| compound | symmetry | system | functional | atomic volume [Å3/atom] | lab value |
|---|---|---|---|---|---|
| ordered Si0.5Ge0.5O2 | Cmmm, no. 65 | - | MACE-MPA-0 (machine-learned potential) | 8.9 | - |
| Gd5Ge2Si | Cmcm, no. 63 | - | PBE+U | 26.2 | - |
| B2 LiHg | - | - | r2SCAN | 18.2 | volume 17.76 Å³/atom (diffraction) |
| cubic Na2MoO4 | - | biaxially strained by +2% in the (001) plane | CHGNet 0.3.0 (machine-learned potential) | 14.5 | unstrained Na2MoO4 (Fd-3m): volume 13.50 Å³/atom (298 K, diffraction) |
| InSb | - | - | PBE | 36.5 | volume 33.85 Å³/atom (diffraction) |
| Li3CuCr2F12 | P-3, no. 147 | - | PBE+U | 11.0 | - |
| Cs2HgF4 | I4/mmm, no. 139 | 2 GPa | PBEsol | 21.0 | - |
| In2AlAsSb2 | P3m1, no. 156 | biaxially strained by +2% in the (0001) plane | LDA | 30.7 | - |
| ordered Nb0.25Ta0.75O2 | P4/mmm, no. 123 | - | MACE-MPA-0 (machine-learned potential) | 10.6 | - |
| GeBi4Te7 | P-3m1, no. 164 | 4 GPa | GFN1-xTB (tight binding) | 27.5 | - |
| Ag3Cu3N2 | P-4m2 | -0.75% uniaxial strain along [110] | PET-OMat-S (machine-learned potential) | 17.0 | - |
| L10 NiCu | P4/mmm | +3% biaxial strain in the (100) plane | EAM (force field) | 12.0 | - |